Within DFT-LDA, hexagonal InAlO₃ [#194] (at 1.5 GPa) is found to have a computed smallest direct gap of 2.647 eV. Within HSE06 hybrid DFT, a sheet of PbSe (+0.5% uniaxial strain in its plane, at right angles to a shortest lattice vector) is found to have a computed smallest direct gap of 1.693 eV. monoclinic IrCoGe₂ [#4] was studied in HSE06 hybrid DFT (remark: doubtful: the gap is so narrow that the bands may be crossed or inverted), where its computed smallest direct gap equals 0.383 eV. Within HSE06@PBE, hexagonal Zn₃PbTe₄ [#186] is found to have a computed smallest direct gap of 1.803 eV. monoclinic La₂BiAlO₆ [#12] was studied in PBEsol0, where its computed smallest direct gap equals 4.835 eV. TlGeI3 [R3m] (+0.8% uniaxial strain along [0001]) was studied in DFT-LDA, where its computed smallest direct gap equals 1.011 eV. Within LAK, K2PbSnO3 [C2] (+2% biaxial strain in the (001) plane) is found to have a computed smallest direct gap of 1.554 eV. cubic BaTaSbO₆ [#216] was studied in GW (G₀W₀@PBE), where its computed smallest direct gap equals 4.433 eV. cubic ordered BeSe₀.₂₅S₀.₇₅ [#215] was studied in DFT (PBE), where its computed smallest direct gap equals 2.605 eV. GeSi5N8 [Pm] (+1% biaxial strain in the (010) plane) was studied in HSE06@PBE, where its computed smallest direct gap equals 5.611 eV. Within r2SCAN+D4, wurtzite magnesia (on the lattice of ZnO) is found to have a computed smallest direct gap of 4.396 eV. Experimentally, unstrained MgO (rock salt, Fm-3m) has a band gap of 7.7 eV. rhombohedral Li₂TaNbO₆ [#146] (+3.6% biaxial strain in the (0001) plane, other dimensions held) was studied in HSE06@PBE, where its computed smallest direct gap equals 5.351 eV. Within r2SCAN+rVV10, BaPb2Sn3O9 [P4/mmm] (+1.5% uniaxial strain along [110]) is found to have a computed smallest direct gap of 2.278 eV. Within HSE03, ThGeO4 [I41/a] (+1.5% biaxial strain in the (001) plane, other dimensions held) is found to have a computed smallest direct gap of 5.597 eV. Within HSE06@PBE, tetragonal Hf₂SeSF₄ [#123] is found to have a computed smallest direct gap of 2.285 eV. orthorhombic BaHfTi₂O₇ [#74] (at 12 GPa) was studied in DFT-LDA, where its computed smallest direct gap equals 2.551 eV. tetragonal In₂GaPAs₂ [#119] was studied in HSE06+D3(BJ), where its computed smallest direct gap equals 0.663 eV. 3C-carborundum [#216] (-3% biaxial strain in the (111) plane) was studied in PBE0@PBE, where its computed smallest direct gap equals 6.197 eV. As measured, unstrained SiC (3C, F-43m) has a smallest direct gap of 6.0 eV (298 K). orthorhombic NaLiIn₂Se₄ [#20] was studied in DFT (PBEsol), where its computed smallest direct gap equals 1.464 eV. orthorhombic ordered GaP₀.₇₅As₀.₂₅ [#38] was studied in SCAN, where its computed smallest direct gap equals 1.694 eV. BaMg2P2 [P-3m1] (+2.4% biaxial strain in the (10-10) plane, other dimensions held) was studied in HSE06@PBE, where its computed smallest direct gap equals 2.312 eV. rhombohedral rhodium sesquioxide [#167] (+1.6% biaxial strain in the (0001) plane) was studied in r2SCAN meta-GGA, where its computed smallest direct gap equals 1.109 eV. Experiment gives unstrained Rh2O3 (III, Pbca) a band gap of 1.2 eV. Within PBE0@PBE, spinel magnesium gallium oxide [#227] (+4.5% biaxial strain in the (001) plane) is found to have a computed smallest direct gap of 5.590 eV. Within HSE06@PBE, AlH3 [Pnnm] (-1% uniaxial strain along [100]) is found to have a computed smallest direct gap of 4.497 eV. Measurements on unstrained AlH3 (R-3c) find an optical gap of 3.72 eV (powder, UV-vis diffuse reflectance absorption edge). trigonal ordered Ga₀.₅Al₀.₅N [#156] was studied in GW (G₀W₀@PBEsol), where its computed smallest direct gap equals 4.298 eV. Within GW (G₀W₀@PBE), trigonal CaMgTe₂ [#156] (+2.4% biaxial strain in the (0001) plane) is found to have a computed smallest direct gap of 3.256 eV. Within DFT-LDA, trigonal BaBrI [#156] is found to have a computed smallest direct gap of 3.726 eV. When BaBrI (Pnma) is measured, the band gap is 5.58 eV (measured exciton peak). An atomically thin sheet of TiSnS₄ (on the lattice of ZrSnS4) was studied in r2SCAN meta-GGA, where its computed smallest direct gap equals 1.020 eV. Within mBJ, orthorhombic ordered Ge₀.₂₅Si₀.₇₅O₂ [#71] (+2.25% biaxial strain in the (001) plane) is found to have a computed smallest direct gap of 5.041 eV. Within B3LYP, tetragonal CdHgBr₂I₂ [#115] is found to have a computed smallest direct gap of 2.455 eV. rhombohedral Li₂NbBiO₆ [#148] (+0.8% biaxial strain in the (0001) plane) was studied in HSE06@PBE, where its computed smallest direct gap equals 3.232 eV. Within revPBE, an atomically thin sheet of HfZrS₂Se₂ is found to have a computed smallest direct gap of 0.725 eV.